TaAl3 (I4/mmm, tetragonal), fixed NiAl3 cell
functional: WC
calculated band gap: 0.0 eV
experiment: unstrained TaAl3 (I4/mmm): band gap = 0 eV (metallic, no gap)

BN, sheet, +2% biaxial strain in its plane
functional: PET-OMat-S (machine-learned potential)
remark: without LO-TO splitting
highest phonon wavenumber at q = 0 (without LO–TO splitting): 1234 1/cm

ordered ZnS0.5Se0.5 (P-4m2, tetragonal)
functional: DFT (PBE)
mean atomic volume: 22 A^3/atom

PbCaVO4 (I4mm, tetragonal)
functional: PBE+U
magnetic moment: 0.1 Bohr magnetons per atom

rock-salt SrS (Fm-3m)
functional: LAK
ΔEf: -2.5 eV atom⁻¹
experiment: formation enthalpy = -108 kcal/mol, or -2.34 eV/atom (298 K)

Os2P2NCl (Pc)
functional: DFT-LDA
unit cell dimension a: 5.567 Å
lattice parameter b: 5.598 Å
unit cell dimension c: 5.592 Å
theoretical density: 9.978 g/cm^3
mean distance to the closest neighbouring atom: 2.091 Å
angle between the a and c axes of the conventional cell: 110.0 °

PtMoSe3Te (P3m1, trigonal)
functional: r2SCAN+rVV10
remark: doubtful: it includes the strain energy of another functional's geometry
ΔEf: -0.2 eV atom⁻¹

LiAuTe (Fddd, orthorhombic)
functional: DFT (PBE)
distance from Te to its farthest first-shell neighbor: 2.958 Å

MnNi (P4/mmm), on the lattice of MnPd
functional: DFT-LDA
density of electronic states g(E) within roughly 0.4 eV on either side of the Fermi level: 0.892 states/eV per atom
largest on-site spin moment: 3.494 μB

AgO4I (I-42m, tetragonal), +2.4% equibiaxial strain in (001)
functional: PBE+D3(BJ)
mean atomic volume: 17 A^3/atom
experiment: unstrained AgO4I (I41/a): volume = 14.51 Å³/atom (diffraction)

ordered Ge0.75Si0.25 (P3m1, trigonal), (0001) in-plane biaxial strain of -2.25%, no out-of-plane cell relaxation
functional: PET-OMat-S (machine-learned potential)
strain energy: 12.83 meV atom⁻¹
average in-plane stress (σxx + σyy)/2 (tensile > 0): -4.170 GPa

Ag2Cu2PF (P4mm, tetragonal)
functional: DFT-LDA
theoretical density: 7.607 g/cm^3
mean distance to the closest neighbouring atom: 2.232 Å
unit cell dimension a: 4.126 Å
unit cell dimension c: 5.038 Å
mean distance between the F site and its first-shell neighbors: 2.174 Å

ordered Hf0.25Zr0.25Ti0.5Si2 (C222, orthorhombic), under +1.2% shear between [100] and [001]
functional: PET-OMat-S (machine-learned potential)
strain energy: 0.624 meV atom⁻¹
shear stress τ: 1.062 GPa

GeSi6C7 (R3m, rhombohedral)
functional: DFT (PBE)
theoretical density: 3.594 g/cm^3
mean distance to the closest neighbouring atom: 1.901 Å
unit cell dimension a: 3.118 Å
unit cell dimension c: 53.55 Å
average of the 4 shortest interatomic distances from the Ge site: 1.953 Å

GePb3 (P2/m, monoclinic)
functional: optB88-vdW
density of electronic states g(E) within roughly 0.2 eV on either side of the Fermi level: 0.588 states/eV per atom

CuMnO2 (P-1, triclinic), +3% equibiaxial strain in (001)
functional: DFT (PBEsol)
unit cell dimension a: 2.931 Å
lattice parameter b: 3.177 Å
unit cell dimension c: 5.780 Å
theoretical density: 5.363 g/cm^3
mean distance to the closest neighbouring atom: 1.844 Å
shortest bond length from Mn to its first coordination sphere: 1.922 Å
experiment: CuMnO2 (P-1): a = 2.88 Å (2 K, neutron powder diffraction, on the paper's own axes); unstrained CuMnO2 (crednerite, C2/m): density = 5.49 g/cm³ (calculated from cell)

wurtzite MgO
functional: r2SCAN meta-GGA
remark: without LO-TO splitting
highest phonon wavenumber at q = 0 (without LO–TO splitting): 546 1/cm
experiment: MgO (rocksalt, Fm-3m): highest zone-centre phonon = 396 cm⁻¹ (single crystal, 300 K, infrared spectroscopic ellipsometry)

Sr2TiMnO6 (Fm-3m, cubic), under +5.4% shear between [001] and [110]
functional: MACE-MPA-0+D3(BJ) (machine-learned potential)
strain energy: 10.55 meV atom⁻¹
shear stress τ: 5.448 GPa

cubic perovskite SrNbO3 (Pm-3m), -1.2% biaxial strain in the (001) plane
functional: DFT (PBE)
mean atomic volume: 13 A^3/atom
experiment: unstrained SrNbO3 (Pnma): volume = 13.07 Å³/atom (diffraction)

Mg2HgIn2Ga (Pm, monoclinic), fixed Mg2HgIn2Pb cell
functional: DFT-LDA
density of electronic states g(E) within roughly 0.4 eV on either side of the Fermi level: 0.408 states/eV per atom

SiO2 (I4/mcm, tetragonal)
functional: PET-MAD-S 1.6+D3(BJ) (machine-learned potential)
mean atomic volume: 12 A^3/atom
experiment: SiO2 (P3221): volume = 12.55 Å³/atom (diffraction)

AlSb
functional: GW (G0W0 from PBE)
calculated band gap: 1.6 eV
experiment: band gap = 1.6 eV

AsFeNi2O6 (R3, rhombohedral)
functional: DFT-LDA
largest on-site spin moment: 1.412 μB

CsLaCl4 (R-3m, rhombohedral)
functional: HSE06@PBE
remark: doubtful: the k-points may have missed a band edge, or a crossing of bands
calculated band gap: 7.9 eV